ordered Hg0.5Zn0.5S [P3m1], (11-20) biaxial strain, ε = +2% / Stillinger-Weber (force field) / E(ε) − E(0): 6.558 meV per atom / avg. in-plane stress (+ = tension): 2.235 GPa
hafnium mononitride (HfN) [Fm-3m], with the lattice vectors of TiN / MACE-MPA-0 (machine-learned potential) / bulk modulus B: 576 GPa [observed: unstrained HfN (rock salt, Fm-3m): bulk modulus 306 GPa]
stishovite (silicon dioxide) [P42/mnm] / PET-OMat-S (machine-learned potential) / cell volume per atom: 8.0 Å3/atom [observed: volume 7.77 Å³/atom (diffraction)]
nickel dioxide (NiO2), free-standing 2D crystal, in-plane strain: +1.5%, biaxial / hybrid DFT (HSE06) (remark: doubtful: the step to a band edge, which was taken from another method's bands, may not hold here) / calculated minimum direct band gap: 3.034 eV
Lu8Te [P-62m], uniaxially strained by -1% along [11-20] / DFT-PBE / cell volume per atom: 28.6 Å3/atom [observed: unstrained Lu8Te (P-62m): volume 28.74 Å³/atom (diffraction)]
ordered Sn0.1Si0.4Ge0.5 [I-4m2] / r2SCAN+SOC / CBM effective mass: 0.28 m_e
WSeTe [P-6m2], P-6m2 ordered phase, 7% dissimilar pairs / rev-vdW-DF2 / formation energy per atom: -0.27 eV per atom
calcite-type vanadium borate, (0001) biaxial strain, ε = -0.5% / MACE-MPA-0 (machine-learned potential) / E(ε) − E(0): 0.629 meV per atom / avg. in-plane stress (+ = tension): -2.160 GPa
FeSi-type ruthenium monosilicide [P213], P = 6 GPa / GW (G0W0@PBE) (remark: doubtful: the step to a band edge, which was taken from another method's bands, may not hold here) / calculated energy band gap: 0.35 eV [observed: RuSi (P213) at ambient pressure: band gap 0.31 eV (activated resistivity)]
SiWO5 [Pm] / DFT-PBE / CBM effective mass: 2.71 m_e
tungsten dinitride (WN2) [P63/mmc], uniaxially strained by -2.4% along [0001] / DFT-PBE / lowest zone-centre optic mode frequency (negative when imaginary): 119.3 cm^-1 / mean clamped-ion dielectric constant: 14.18 / static refractive index n(0) averaged over directions: 3.766
CaZn2Sb2 [P-3m1] / DFT-PBEsol / cell volume per atom: 24.9 Å3/atom [observed: volume 25.50 Å³/atom (diffraction)]
Sc2ZnPb [P4/mmm], uniaxially strained by +3% along [100] / PET-OMat-S (machine-learned potential) / cell volume per atom: 21.7 Å3/atom
K2SnCl6 [P21/c] / HSE06@PBE / calculated minimum direct band gap: 4.228 eV
zinc silicon nitride (ZnSiN2) [P3m1] / LAK / CBM effective mass: 0.27 m_e
SiGe [Cm], at 1 GPa / DFT-PBE / cell volume per atom: 22.7 Å3/atom